Computed values

Compound & Space group & Method & Computed bandgap energy [eV] & measured \\
\hline
aluminum tungsten oxide Al$_{6}$WO$_{12}$ & R$\bar{3}$, rhombohedral & r2SCAN meta-GGA & 2.98 & - \\
Al3BiGaInSb4 & R3m & HSE06+D3 & 0.84 & - \\
AlGeSe & R$\bar{3}$m, rhombohedral & HSE06 hybrid DFT & 1.39 & - \\
Sr2Te7O16 & C2 & HSE06 hybrid DFT & 3.98 & - \\
Na$_{6}$Cu$_{3}$Ti$_{2}$SnO$_{12}$ & C2/m, monoclinic & r²SCAN+U & 1.79 & - \\
ZnO (zinc oxide) & P4/nmm, tetragonal & r²SCAN+rVV10 & 1.15 & ZnO (P63mc): band gap = 3.37 eV (powder, 10 K, photoluminescence) \\
Cu$_{3}$VSeS$_{3}$ & Cmc2$_{1}$, orthorhombic & HSE06 hybrid DFT & 1.90 & - \\
Hf4C3 & R-3m & r2SCAN meta-GGA & 0.00 & - \\
Ga$_{3}$N$_{2}$O$_{2}$F$_{11}$ & C2/m, monoclinic & HSE06 hybrid DFT & 4.52 & - \\
calcium palladium vanadium oxide Ca$_{2}$PdV$_{2}$O$_{8}$ & P$\bar{1}$, triclinic & r2SCAN meta-GGA & 1.92 & - \\
LiY$_{2}$Mg$_{2}$AlB$_{12}$ & Pmm2, orthorhombic & r2SCAN meta-GGA & 0.00 & - \\
CuAl$_{2}$Si$_{2}$As$_{5}$ & P1, triclinic & DD-RSH-CAM with spin-orbit coupling & 1.40 & - \\